Computed values

crystal, symmetry, case, theory, remark, result, experiment
LaP3O9 (lanthanum metaphosphate), C2221, -, DFT-LDA, doubtful: it includes the strain energy of another functional's geometry, ΔEf -2.79 eV per atom, -
CuAu-ordered Ga2PAs, P-4m2, -, B3PW91, -, calculated min. direct gap 1.885 eV, "GaP0.5As0.5 (alloy, F-43m): smallest direct gap = 2.04 eV (polycrystal, 1e+17 carriers per cm³, 300 K, electroreflectance)"
Zn6S5Se, P3m1, -2% equibiaxial strain in (0001), GGA-PBEsol, -, (0001) out-of-plane strain 1.370 %, -
Mg6S5Te, P3m1, -, HSE06@PBE, -, calculated min. direct gap 1.929 eV, -
eta-Hf3N2, R-3m, -2% equibiaxial strain in (0001), SevenNet-l3i5 (machine-learned potential), -, strain energy per atom 12.79 meV/atom; mean biaxial stress (tension positive) -7.460 GPa, -
CdSbAlS4, I-4, 6 GPa, GGA-PBEsol, -, volumetric strain -14.43 %, -
Ba2BiTaO6, P4/mmm, -, GGA-PBE, doubtful: it includes the strain energy of another functional's geometry, ΔEf -2.40 eV per atom, -
Hf2Zr5N7, C2/m, C2/m order with 48% unlike pairs, GGA-PBE, -, ΔEf -1.95 eV per atom, -
SbNiO3, P4mm, -, RPBE, -, average DOS within approximately ±0.2 eV of the Fermi level 0.394 states/eV per atom, -
FePt (iron platinum), Pm-3m, -, rSCAN, not the ground state, average DOS within approximately ±0.2 eV of the Fermi level 1.099 states/eV per atom; average Fermi velocity 3.583 10⁵ m/s; spin polarization near EF -74.12 %; maximum site-projected spin moment 3.236 Bohr magnetons, "FePt (CuAuI type, P4/mmm): ordered moment = 2.8 μB (for Fe, 300 K, ordered, moment parallel to c, neutron diffraction)"
ZrGeO4, I-4m2, at 4 GPa, GGA-PBE, -, volume 12.5 Å^3/atom, ZrGeO4 (I41/a) at ambient pressure: volume = 10.41 Å³/atom (diffraction)
Cs2AgSbCl6 double perovskite, Fm-3m, "+2% biaxial strain in the (110) plane, other dimensions held", GGA-PBEsol, -, static dielectric constant ε0 15.5, -